DFT results

- CoPtGa2Te6 in P-31m: r2SCAN+rVV10 volume per atom 25.1 Å³ per atom
- trigonal CaMgMnN2 in P-3m1: hybrid DFT (HSE06) volume per atom 13.0 Å³ per atom
- trigonal Sc3PtZn2 in P-3m1: DFT (r2SCAN) volume per atom 18.1 Å³ per atom
- rhombohedral Be2AlF7 in R-3: DFT (r2SCAN) volume per atom 12.6 Å³ per atom
- monoclinic Nd2Tb4O9 in C2/m: DFT (r2SCAN) volume per atom 14.6 Å³ per atom
- monoclinic LiTiO2 in Cm: DFT (r2SCAN) volume per atom 9.1 Å³ per atom
- NiFe2SiO6 in P21/c: hybrid DFT (HSE06) volume per atom 11.0 Å³ per atom
- monoclinic BeMnF6 in P2_1/c: DFT (r2SCAN) volume per atom 12.5 Å³ per atom
- tetragonal ZnHfMoO6 in P-42_1m: DFT (r2SCAN) volume per atom 11.6 Å³ per atom
- monoclinic CuHfF2 in P2/c, spin-unpolarized: DFT (r2SCAN) volume per atom 13.0 Å³ per atom
- Zr3(P2S6)2S2 in C2/m: r2SCAN+rVV10 volume per atom 24.0 Å³ per atom
- orthorhombic W3C2 in Pnma: DFT (r2SCAN) volume per atom 11.3 Å³ per atom
- monoclinic VAg2As2 in C2/m: r2SCAN+rVV10 volume per atom 16.4 Å³ per atom
- tetragonal K4Sr8Nb5V7O36 in I-4m2: DFT (r2SCAN) volume per atom 12.1 Å³ per atom
- tetragonal Co3B in I-4: DFT (r2SCAN) volume per atom 9.2 Å³ per atom [expt.: Co3B (Pnma): volume 9.54 Å³/atom (diffraction)]
- cubic Mn3RhSi in P2_13: DFT (r2SCAN) volume per atom 13.8 Å³ per atom